First-principles data

DFT-PBE run on anatase HfO2 [I41/amd], (001) surface, 7.8 Å film finished: calculated smallest direct gap = 3.880 eV [observed: bulk HfO2 (monoclinic, P21/c): smallest direct gap 5.61 eV (powder, 300 K, diffuse reflectance)]
DFT (LDA) run on CdPb2S2Se [P3m1, trigonal], neutral Se on the S site (next to 3 Cd and 3 Pb), vs. pure elements, 24 atoms/cell finished: E_form = 0.25 eV
DFT-PBE run on lead tin telluride (PbSnTe2) [R-3m, rhombohedral], (11-20) surface plane, 4.6-Å-thick slab finished: ⟨dNN⟩ = 2.993 Å, separation of the film's two opposite outermost atomic planes = 2.339 Å, smallest interatomic separation = 2.969 Å
DFT-PBEsol run on GeSi5N8 [Pm], neutral Si vacancy (site 4 of 5), 28-atom cell (remark: doubtful: the cell isn't fully relaxed) finished: total spin magnetic moment of the cell = 3.75 Bohr magnetons, largest single-site spin moment (m_max) = 0.625 Bohr magnetons
DFT-r2SCAN run on magnesium zinc oxide (MgZn2O3) [R3, rhombohedral], neutral O monovacancy (site 3 of 4), 24 atoms/cell finished: avg. 1NN radial relaxation around the defect (+ outward, − inward) = -0.204 Å, maximum atomic displacement in the host lattice = 0.254 Å
PET-OMAD-S (machine-learned potential) run on ZrBe5 intermetallic [R32, rhombohedral] finished: E_form = 0.33 eV atom⁻¹
HSE06@PBE run on gallium aluminum phosphide (GaAl2P3) [I-4m2, tetragonal], (100) surface plane, 3.9-Å-thick slab finished: valence band maximum below the vacuum level = 6.40 eV
DFT-r2SCAN run on Hf2Ti4C3N3 [P1], Si substituting for C (site 3 of 3), 1 in 6 finished: a-axis length = 3.167 Å, unit-cell parameter b = 5.491 Å, lattice parameter c = 8.272 Å, mean distance between the dopant and its 6 nearest neighbours = 2.341 Å, ΔV_atom/V_atom = 4.647 %